Calculated properties

With r²SCANh, we obtain for the strontium zirconium lead oxide Sr₂ZrPbO₆ (Pm) a volume per atom of 19 Å3/atom.

Calculations on Co2Pt3Cu (P4/mmm) with EAM (force field) yield a volume per atom of 13 Å3/atom.

With HISS, we obtain for the Mo-Pt compound MoPt₃ (I4/mmm) a volume per atom of 15 Å3/atom.

Calculations on Ba2SiGe (Amm2) with r2SCAN meta-GGA yield a volume per atom of 32 Å3/atom.

With r²SCAN-L, we obtain for the W-Pt-Cu compound WPtCu (P4/nmm) a volume per atom of 14 Å3/atom.

With HSE06 hybrid DFT, we obtain for the beryllium zinc cadmium telluride BeZn₂CdTe₄ (P4̄2m) a volume per atom of 29 Å3/atom.

Calculations on ZnCN₂ (R3̄m) with DFT (PBEsol) yield a volume per atom of 11 Å3/atom. Measurements on ZnCN2 (I-42d) find a volume of 13.16 Å³/atom (293 K, diffraction).

With DFT (PBEsol), we obtain for AlIn₃N₂PAs (P1) a volume per atom of 19 Å3/atom.

With TM, we obtain for the niobium aluminum carbide NbAlC (P4/nmm) a volume per atom of 13 Å3/atom.

Calculations on Mg5ZnTe6 (P-31m) (+1% uniaxial strain along [0001]) with DFT (PBEsol) yield a volume per atom of 25 Å3/atom.

Calculations on CsZnSbBr₄Cl₂ (C2) with PET-OMat-S (machine-learned potential) yield a volume per atom of 38 Å3/atom.

Calculations on SrSiAs₂ (I4̄2d) with DFT (PBEsol) yield a volume per atom of 25 Å3/atom.